Simulation summary

Crystal; Space group; Case; Method; Atomic volume [Å3/atom]; lab value
PbHf2SiO8; Pm; -; PET-OMat-S (machine-learned potential); 12; -
ZrV2H4; I41/a; -; MACE-MPA-0 (machine-learned potential); 8; -
Pb3Se2Te; C2/m; Immm ordering; GFN1-xTB (tight binding); 27; -
Ni3O2; R-3m; -; GGA-PBE; 12; -
AuPbAlAs2; Pmmm; -; DFT-LDA; 27; -
WMo3Se8; P-6m2; -; rev-vdW-DF2; 21; -
MnCd; Pm-3m; -; SevenNet-l3i5 (machine-learned potential); 18; -
BaPbTeSe; R3m; +1% [0001] uniaxial strain; RPBE; 38; -
BaSrTi2O6; Pmm2; +0.5% biaxial strain in the (100) plane; GGA-PBEsol; 12; -
bronze-phase titanium dioxide; -; biaxially strained by -1.5% in the (001) plane; Buckingham (force field); 12; unstrained TiO2 (P42/mnm): volume = 10.40 Å³/atom (diffraction)
SnGeN2; I-42d; -; PET-MAD-S 1.6 (machine-learned potential); 14; -
Ge3Si3N8; Pm; biaxially strained by +3% in the (100) plane; GGA-PBE; 12; -
Cd6TeS3Se2; Cm; biaxially strained by +0.5% in the (001) plane; MACE-MPA-0 (machine-learned potential); 29; -
simple cubic Bi; Pm-3m; -; WC; 34; Bi (R-3m): volume = 35.39 Å³/atom (diffraction)
strontium titanate (SrTiO3); Amm2; -; r²SCAN; 12; SrTiO3 (Pm-3m): volume = 11.91 Å³/atom (diffraction)
SnSSe; P3m1; P3m1 order with 10% unlike pairs; DFT-LDA; 23; -